Calculated properties

cubic ordered CdTe0.25S0.75 [P-43m, #215]; DFT-PBEsol; ρ_calc 5.182 g/cm^3; mean nearest-neighbour (NN) spacing 2.576 Å; unit-cell edge length a 5.998 Å; mean S–neighbor distance (4 nearest neighbors) 2.551 Å; mean Te–neighbor distance (4 nearest neighbors) 2.746 Å
ZnCdTe2 [P4/mmm]; DFT-r2SCAN; ρ_calc 6.904 g/cm^3; mean nearest-neighbour (NN) spacing 2.955 Å; mean Cd–neighbor distance (6 nearest neighbors) 2.964 Å; mean Zn–neighbor distance (6 nearest neighbors) 2.964 Å
beta-LiAlO2; DFT-r2SCAN; ρ_calc 2.725 g/cm^3; mean nearest-neighbour (NN) spacing 1.812 Å; unit-cell edge length a 5.259 Å; length of lattice vector b 6.259 Å; unit-cell parameter c 4.881 Å; mean Al–neighbor distance (4 nearest neighbors) 1.765 Å; vs measured: density = 2.685 g/cm³ (β, orthorhombic), a = 5.28, b = 6.3, c = 4.9 Å (on the paper's own axes)
monoclinic LaYNb2O8 [P2, #3]; DFT-PBE; ρ_calc 5.663 g/cm^3; mean nearest-neighbour (NN) spacing 1.991 Å; unit-cell edge length a 5.220 Å; length of lattice vector b 5.630 Å; unit-cell parameter c 5.433 Å; conventional unit cell angle β 95.97 °
reidite (ZrSiO4) [I41/a, #88]; DFT-PBEsol; ρ_calc 5.181 g/cm^3; mean nearest-neighbour (NN) spacing 1.740 Å; unit-cell edge length a 4.739 Å; unit-cell parameter c 10.46 Å; mean Si–neighbor distance (4 nearest neighbors) 1.660 Å; vs measured: density = 5.19 g/cm³ (scheelite type), a = 4.73, c = 10.48 Å (scheelite type)
tetragonal ordered Ba0.5Ca0.5Hf0.25Ti0.75O3 [P-4, #81]; DFT (LDA); ρ_calc 6.006 g/cm^3; mean nearest-neighbour (NN) spacing 2.075 Å; unit-cell edge length a 5.499 Å; unit-cell parameter c 7.944 Å; mean Ti–neighbor distance (6 nearest neighbors) 1.958 Å; mean Hf–neighbor distance (6 nearest neighbors) 2.048 Å
Y2Sc2AlGaN6 [C2]; DFT-PBEsol; ρ_calc 5.342 g/cm^3; mean nearest-neighbour (NN) spacing 2.172 Å; unit-cell edge length a 5.631 Å; length of lattice vector b 9.457 Å; unit-cell parameter c 5.630 Å; conventional unit cell angle β 111.6 °
monoclinic SnGeBiSb3Te8 [Cm, #8]; PBE+D3(BJ); ρ_calc 6.756 g/cm^3; mean nearest-neighbour (NN) spacing 2.992 Å; unit-cell edge length a 27.44 Å; length of lattice vector b 4.304 Å; unit-cell parameter c 7.468 Å; conventional unit cell angle β 95.32 °